DFT results

orthorhombic SrCaZr₂O₆ [Imm2]
functional: revPBE
remark: doubtful
hole effective mass (harmonic mean over directions): 0.865 m₀

trigonal ordered W₀.₅Mo₀.₅N [P3m1], under biaxial strain of -1% in the (0001) plane
functional: r²SCAN
electronic density of states near the Fermi level (within about 0.4 eV): 0.381 states/eV per atom

orthorhombic ZrGe₂SiO₈ [Cmm2]
functional: HSEsol
calculated minimum vertical band gap: 4.323 eV

rhombohedral In₃GaAl₄O₁₂ [R3], pressurized to 5 GPa
functional: MACE-MPA-0 (machine-learned potential)
mean atomic volume: 10 Å³/atom

CdCl2-type CoCl₂ [R-3m], under biaxial strain of -1.5% in the (0001) plane
functional: rev-vdW-DF2
remark: without LO-TO splitting
highest optical phonon frequency at Γ: 260 cm-1

monoclinic W₃SnSe₅Te₃ [Pm], -4.5% [010] uniaxial strain
functional: PBE+D3(BJ)
calculated energy gap: 0.0 eV

hexagonal Nd₂Au₂GaBi [P-6m2]
functional: PET-OMat-S (machine-learned potential)
VRH shear modulus G: 31.60 GPa
E_VRH: 81.87 GPa
elastic stiffness coefficient c11: 135.7 GPa
elastic stiffness coefficient c12: 67.65 GPa
elastic stiffness coefficient c13: 43.58 GPa
elastic stiffness coefficient c33: 68.75 GPa

trigonal ZrTiVN₃ [P3m1], +0.8% [1-100] uniaxial strain
functional: PET-OMAD-S (machine-learned potential)
ΔE vs. the undeformed cell: 0.508 meV atom⁻¹
σ_uniaxial (tensile > 0): 2.129 GPa

monoclinic Ba₂Ni₅Ge₄ [C2/m]
functional: rev-vdW-DF2
calculated energy gap: 0.0 eV

hexagonal La₄MgOS₆ [P6₃mc], +1% [0001] uniaxial strain
functional: r²SCAN
remark: doubtful
effective mass of electrons: 3.72 m₀

tetragonal ordered In₀.₂Sc₀.₈N [I4/m]
functional: HSE
calculated minimum vertical band gap: 2.560 eV

CoBr₂, two-dimensional crystal
functional: r²SCAN
VBM depth below vacuum: 6.7 eV

Sr2NbRuO6 [P4/mbm]
functional: GGA-PBEsol
mass density: 6.228 g/cm3
average nearest-neighbor distance: 2.084 angstrom
length of lattice vector a: 5.595 angstrom
c lattice constant: 7.926 angstrom

SnGeSe2 [Cm]
functional: HSE
remark: doubtful: the step to a band edge, which was taken from another method's bands, may not hold here
calculated energy gap: 0.0 eV

HfSnO4 [P-4m2]
functional: r²SCAN
calculated minimum vertical band gap: 2.394 eV

cubic ordered Hf₀.₇₅Ti₀.₂₅O₂ [P-43m]
functional: GGA-PBEsol
mean atomic volume: 11 Å³/atom

cubic ordered Ba₀.₇₅Ca₀.₂₅ [Pm-3m]
functional: GGA-PBE
total energy with respect to the P63/mmc structure: 11.30 meV atom⁻¹

orthorhombic HfTa₂TiSi₄ [Pmm2]
functional: r²SCAN
calculated energy gap: 0.0 eV

baddeleyite-type TiO₂
functional: GGA-PBE
bulk elastic modulus: 122 GPa
measured: bulk modulus 290 GPa (powder, high-pressure X-ray diffraction)

trigonal V₂STe₂ [P3m1]
functional: GGA-PBE
net magnetization: 0.0 Bohr magnetons per atom

rhombohedral Li₄Au₂GaPb [R3m], under biaxial strain of -1% in the (10-10) plane
functional: GGA-PBE
length of lattice vector a: 4.572 angstrom
c lattice constant: 22.61 angstrom
mass density: 8.589 g/cm3
average nearest-neighbor distance: 2.679 angstrom
smallest first-neighbour distance of gallium: 2.605 angstrom
distance from Ga to its farthest first-shell neighbor: 2.788 angstrom

trigonal CaH₁₂O₆Br₂ [P321]
functional: GGA-PBEsol
static relative permittivity: 8

Sc2TaNbN4 [P3m1], -1.2% biaxial strain in the (11-20) plane
functional: PET-OMat-S (machine-learned potential)
ΔE vs. the undeformed cell: 5.670 meV atom⁻¹
mean in-plane normal stress in the tension-positive convention: -6.878 GPa

trigonal BaGaGeH [P3m1]
functional: WC
lowest zone-centre optic mode frequency (negative when imaginary): 103.8 cm-1